Simulation summary

Measurements on NbAs2 (C2/m) find a volume of 18.01 Å³/atom (295 K, diffraction). According to AM05, niobium diarsenide (NbAs₂) (space group C2/m) (started as C2/m) has an average volume per atom of 17.8 Å3/atom.
Experimentally, Sn (Fd-3m) has a volume of 34.19 Å³/atom (diffraction). At the DFT (LDA) level, diamond cubic tin shows an average volume per atom of 33.0 Å3/atom.